{"formula": "Ni6BSi2", "sg": "P-62m", "case": "(0001)-plane biaxial strain: -0.5%", "xc": "DFT-PBE", "electronic density of states near the Fermi level (within about 0.2 eV) [states/eV per atom]": 0.448, "E_strained − E_unstrained [meV atom⁻¹]": 0.228, "mean biaxial stress (tension positive) [GPa]": -0.796}
{"formula": "NiPt", "sg": "R-3m", "case": "no spin", "xc": "DFT-PBEsol", "total energy minus that of the run with ferromagnetic starting moments [meV per Ni atom]": 50.38}
{"formula": "cadmium magnesium sulfide (CdMgS2)", "sg": "R3m", "xc": "HSE06@PBE", "computed direct gap Eg,dir [eV]": 2.764}
{"formula": "cubic BaZrO3", "case": "strained +2.25% in shear between [001] and [110]", "xc": "PET-OMAD-S (machine-learned potential)", "E_strained − E_unstrained [meV atom⁻¹]": 1.889, "shear component of the stress tensor [GPa]": 1.827}
{"formula": "Cd3Be3S4Se2", "sg": "P3m1", "xc": "DFT-PBE", "CBM effective mass [m_0]": 0.21}
{"formula": "CaAuAs", "sg": "P63/mmc", "xc": "DFT-PBE", "mean atomic volume [A^3/atom]": 23.2}
{"formula": "2H-SiC", "sg": "P6_3mc", "xc": "revTPSS", "formation energy [eV atom⁻¹]": -0.37, "experiment": "SiC (cubic, beta, F-43m): formation enthalpy -65.3 kJ/mol (298.15 K)"}
{"formula": "cubic ReO3", "sg": "Pm-3m", "case": "+2% [001] uniaxial strain, lateral dimensions fixed", "xc": "DFT-PBE", "remark": "without LO-TO splitting", "top zone-centre optical mode [cm⁻¹]": 693}
{"formula": "Ge2SSe", "sg": "R-3m", "xc": "DFT-PBE", "isotropic shear modulus μ (Hill approximation) [GPa]": 46.80, "Young's modulus (Voigt–Reuss–Hill average) [GPa]": 112.1, "c11 [GPa]": 120.2, "c12 [GPa]": 25.89, "c13 [GPa]": 39.57, "c33 [GPa]": 105.2}
{"formula": "elpasolite Cs2LiYCl6", "xc": "DFT-r2SCAN", "remark": "without LO-TO splitting", "top zone-centre optical mode [cm⁻¹]": 281}
{"formula": "cadmium manganese selenide (CdMnSe2)", "sg": "R-3m", "xc": "DFT-PBE", "magnetization M [μ_B/atom]": 0.00}
{"formula": "tantalum niobium selenide (TaNb3Se8)", "sg": "P2/m", "xc": "DFT-PBEsol", "formation energy [eV atom⁻¹]": -0.68}
{"formula": "TiMo3Se4Te4", "sg": "P3m1", "case": "-2% biaxial strain in the (0001) plane", "xc": "PBE+D3(BJ)", "relative change in the (0001) interplanar spacing [%]": 0.920}
{"formula": "Pt-Hg-In compound PtHgIn", "sg": "P3m1", "case": "(0001)-plane biaxial strain: -2.4%", "xc": "WC", "computed band gap [eV]": 0.00}
{"formula": "Rb3Na2Br5", "sg": "I4/mmm", "case": "+1.5% biaxial strain in the (001) plane", "xc": "DFT-PBE", "a-axis length [Å]": 4.845, "length of lattice vector c [Å]": 32.96, "density [g/cm3]": 3.013, "mean nearest-neighbour (NN) spacing [Å]": 3.206, "d_min(Rb–first shell) [Å]": 3.287, "maximum first-shell Rb–neighbour separation r_max [Å]": 3.572}
{"formula": "Al5InN4As2", "sg": "Cm", "case": "+2.4% uniaxial strain along [001], other dimensions held", "xc": "DFT-PBEsol", "electronic density of states near the Fermi level (within about 0.4 eV) [states/eV per atom]": 0.057, "E_strained − E_unstrained [meV atom⁻¹]": 4.855, "uniaxial stress σ (positive in tension) [GPa]": 4.413}
{"formula": "copper indium gallium oxide (Cu2InGaO4)", "sg": "P-3m1", "xc": "SevenNet-l3i5+D3(BJ) (machine-learned potential)", "mean atomic volume [A^3/atom]": 12.4}
{"formula": "TaTiSi2", "sg": "Cmmm", "xc": "DFT-PBE", "density [g/cm3]": 7.703, "mean nearest-neighbour (NN) spacing [Å]": 2.577, "a-axis length [Å]": 3.569, "unit cell dimension b [Å]": 4.571, "length of lattice vector c [Å]": 7.532, "average distance from the Ta site to its 12 nearest neighbors [Å]": 2.840}
{"formula": "Ba2H3NO6", "sg": "P-62m", "xc": "HSE06@PBE", "computed band gap [eV]": 4.49}
{"formula": "AlSb", "sg": "F-43m", "case": "-2.4% uniaxial strain along [110]", "xc": "GW (G0W0@PBE)", "computed band gap [eV]": 1.49, "experiment": "unstrained AlSb (sphalerite, F-43m): band gap 1.58 eV (300 K, indirect)"}
{"formula": "Li12Ga4SO11", "sg": "Amm2", "xc": "DFT-PBEsol", "density [g/cm3]": 3.151, "mean nearest-neighbour (NN) spacing [Å]": 1.905, "a-axis length [Å]": 3.541, "unit cell dimension b [Å]": 13.00, "length of lattice vector c [Å]": 13.05, "average distance from the Ga site to its 4 nearest neighbors [Å]": 1.958}
{"formula": "fcc Ir", "sg": "Fm-3m", "case": "10 GPa", "xc": "MS2", "mean atomic volume [A^3/atom]": 13.6, "experiment": "Ir (Fm-3m) at ambient pressure: volume 14.15 Å³/atom (diffraction)"}
{"formula": "strontium bismuth antimonide (Sr4BiSb)", "sg": "Cmmm", "xc": "revTPSS", "remark": "doubtful: it includes the strain energy of another functional's geometry", "formation energy [eV atom⁻¹]": -0.87}
{"formula": "In2SeS", "case": "sheet", "xc": "DFT-r2SCAN", "ionization potential [eV]": 6.38}
{"formula": "Zr2Sn2S7Se", "sg": "P3m1", "case": "1 GPa", "xc": "HSE06@PBE", "computed band gap [eV]": 1.25}
{"formula": "Cr-V-W-Mn compound Cr2VWMn4", "sg": "R-3m", "case": "ε_biax = +2.25% in the (0001) plane, all other strains zero", "xc": "revPBE", "electronic density of states near the Fermi level (within about 0.2 eV) [states/eV per atom]": 1.383}
{"formula": "cadmium tungsten molybdenum oxide (Cd2WMoO8)", "sg": "P2", "case": "+2.4% [001] uniaxial strain", "xc": "DFT-PBE", "E_strained − E_unstrained [meV atom⁻¹]": 3.169, "uniaxial stress σ (positive in tension) [GPa]": 3.261}
{"formula": "L10 MnPd", "sg": "P4/mmm", "case": "+4.5% shear strain between [100] and [001]", "xc": "DFT-PBEsol", "magnetization M [μ_B/atom]": 0.00}
{"formula": "Mg2CdZnS4", "sg": "P4/mmm", "xc": "SevenNet-l3i5 (machine-learned potential)", "lowest optical phonon frequency at Γ (imaginary shown as negative) [cm⁻¹]": -82.35}
{"formula": "zirconium niobium nitride (ZrNbN2)", "sg": "Pmma", "xc": "DFT-r2SCAN", "a-axis length [Å]": 5.530, "unit cell dimension b [Å]": 3.076, "length of lattice vector c [Å]": 5.331, "density [g/cm3]": 7.768, "mean nearest-neighbour (NN) spacing [Å]": 2.249}
{"formula": "Ga2AlBAs4", "sg": "P3m1", "case": "-1.5% [1-100] uniaxial strain", "xc": "DFT-PBEsol", "remark": "without LO-TO splitting", "top zone-centre optical mode [cm⁻¹]": 606}
{"formula": "wurtzite BP", "xc": "GFN1-xTB (tight binding)", "B0 [GPa]": 163, "experiment": "BP (F-43m): bulk modulus 173 GPa"}